{"compound": "free-standing monolayer h-BN", "method": "G0W0@r2SCAN", "remark": "the conduction band edge is a weakly bound state", "theoretical energy band gap [eV]": 7.34}
{"compound": "free-standing monolayer 2H-MoTe2", "method": "rev-vdW-DF2", "theoretical energy band gap [eV]": 1.11}
{"compound": "InSb", "space_group": "F-43m", "system": "cleavage on the (110) plane, cut between atomic planes 2.32 Å apart, with In and Sb outermost on both sides", "method": "DFT (r2SCAN)", "remark": "on a k-mesh that may miss the band edges", "theoretical E_g in the large-separation limit of rigid cleavage [eV]": 0.32}
{"compound": "MoP", "space_group": "P-6m2", "system": "free-standing 0.63 nm diameter [10-10] nanowire, 12 atoms per repeat, as Mo6P6", "method": "PBEsol + non-self-consistent spin-orbit coupling on rescaled r2SCAN geometries", "remark": "partly reconstructed from the ideal cut", "theoretical band gap energy E_g [eV]": 0.03, "measured": "undoped MoP (P-6m2): band gap 0 eV (a metal, no gap)"}
{"compound": "Σ11 (113)[1-10] symmetric tilt grain boundary in diamond-cubic Si", "method": "DFT-PBEsol", "remark": "from thin grains and few k-points, so it can be tenths of an eV off", "theoretical Eg [eV]": 0.71}
{"compound": "LiNbO3", "space_group": "R3c", "system": "LiNbO3-type structure, in uniaxial strain normal to (11-20), lateral lattice held", "method": "DFT (r2SCAN)", "remark": "on a k-mesh that may miss the band edges", "theoretical energy gap E_g at tensile strain ε = 9% [eV]": 3.72, "theoretical energy gap E_g at tensile strain ε = 12% [eV]": 3.72}
{"compound": "GaN", "space_group": "P63mc, No. 186", "system": "ordered Al-for-Ga substitution (1 per 4 Ga sites), wurtzite, charge-neutral Ga3AlN4 cell, space group P3m1, Al occupying entire (0001) planes, (10-10)[-12-10] shear with all other stress components relaxed", "method": "HSE06 on r2SCAN geometries", "remark": "on a coarse k-mesh that may miss the band edges", "HOMO–LUMO gap at the maximum r2SCAN stress (zero if the dopant introduces carriers) [eV]": 2.78}
{"compound": "N4Si3", "space_group": "P63/m, No. 176", "system": "β-Si3N4 type, hydrostatic tensile loading", "method": "HSE06 on r2SCAN geometries", "remark": "on a coarse k-mesh that may miss the band edges", "band gap at the r2SCAN maximum stress [eV]": 2.04}
{"compound": "InP", "space_group": "F-43m, No. 216", "system": "sheared along [1-10] on (111), cell otherwise free to relax", "method": "HSE06 on r2SCAN geometries", "remark": "on a coarse k-mesh that may miss the band edges", "band gap at the r2SCAN maximum stress [eV]": 0.25}
{"compound": "AsGa", "space_group": "F-43m, No. 216", "system": "ordered Y-for-Ga substitution (1 per 8 Ga sites), neutral Ga7YAs8 supercell, space group F-43m, uniaxial tension along [111], all other stress components relaxed", "method": "HSE06 on r2SCAN geometries", "remark": "on a coarse k-mesh that may miss the band edges", "HOMO–LUMO gap at the maximum r2SCAN stress (zero if the dopant introduces carriers) [eV]": 0.41}
{"compound": "LiO3Ta", "space_group": "R3c, No. 161", "system": "LiNbO3-type phase, compressed in the [10-10] direction under uniaxial stress conditions", "method": "DFT (r2SCAN)", "remark": "on a k-mesh that may miss the band edges", "theoretical band-gap energy at 0% strain in compression [eV]": 4.34, "theoretical band-gap energy at 0.8% strain in compression [eV]": 4.33, "theoretical band-gap energy at 2% strain in compression [eV]": 4.32, "theoretical band-gap energy at 4% strain in compression [eV]": 4.29, "theoretical band-gap energy at 6% strain in compression [eV]": 4.25, "theoretical band-gap energy at 8% strain in compression [eV]": 4.21}
{"compound": "monoclinic HfO2 with a (100) twin boundary", "method": "DFT-PBEsol", "remark": "from thin grains and few k-points, so it can be tenths of an eV off", "theoretical Eg [eV]": 4.00}
{"compound": "free-standing monolayer 2H-MoSe2", "method": "G0W0@r2SCAN", "theoretical energy band gap [eV]": 2.18}
{"compound": "Ge", "space_group": "Fd-3m, No. 227", "system": "tensile axis ∥ [111], all other σ_ij = 0", "method": "HSE06 on r2SCAN geometries", "remark": "on a coarse k-mesh that may miss the band edges", "band gap at the r2SCAN maximum stress [eV]": 0.00}
{"compound": "O2Si", "space_group": "P3121, No. 152", "system": "α-quartz phase, (0001) biaxial tension with equal in-plane strains, zero out-of-plane normal stress", "method": "HSE06 on r2SCAN geometries", "remark": "past the first instability in r2SCAN; on a coarse k-mesh that may miss the band edges", "band gap at the r2SCAN maximum stress [eV]": 0.81}
{"compound": "free-standing monolayer arsenene (buckled honeycomb)", "method": "hybrid DFT (HSE06)", "theoretical energy band gap [eV]": 2.27}